Calculated properties

Formula & Space group & System & Functional & Remark & Result & experiment \\
\hline
W$_2$P & I4/mcm & - & DFT (PBEsol) & - & formation energy -0.13 eV/atom & - \\
Co7Al & Fm-3m & -0.75% uniaxial strain along [001] & MEAM (force field) & without LO-TO splitting & highest zone-center phonon frequency 315 cm-1 & - \\
Ga$_2$NP & P$\bar{4}$m2 & - & GW (G0W0@r2SCAN) & - & computed smallest direct gap 1.678 eV & - \\
HfZrTiS6 & No. 156 & -0.75% uniaxial strain along [11-20] & PET-OMat-S+D3(BJ) (machine-learned potential) & without LO-TO splitting & highest zone-center phonon frequency 363 cm-1 & - \\
Na2POF5 & Imm2 & - & PBEsol+U & - & computed smallest direct gap 4.651 eV & - \\
In$_2$C$_3$N$_6$ & C2/m & - & evGW0@r2SCAN & - & computed band gap 2.62 eV & - \\
Cs$_2$TeBr$_4$I$_2$ & I4/mmm & - & DD-r2SCANH & - & computed band gap 3.04 eV & Cs2TeBr4I2 (alloy, Fm-3m): band gap = 1.73 eV (300 K, UV-vis absorption) \\
hexagonal diamond Si & P63/mmc & +0.75% biaxial strain in the (0001) plane & DFT-LDA & - & energy relative to the unstrained cell 1.571 meV/atom; mean in-plane stress, positive in tension 1.704 GPa & - \\